DFT results

DFT (r2SCAN) gives rock-salt BaTe in Fm-3m a lattice constant a of 7.063 Å, a density of 4.995 g/cm³, a mean distance to the nearest neighbour of 3.531 Å and a mean distance from Ba to its 6 nearest neighbours of 3.531 Å. When BaTe (Fm-3m) is measured, a = 6.99 Å (powder, X-ray diffraction) and the density is 5.13 g/cm³ (298 K).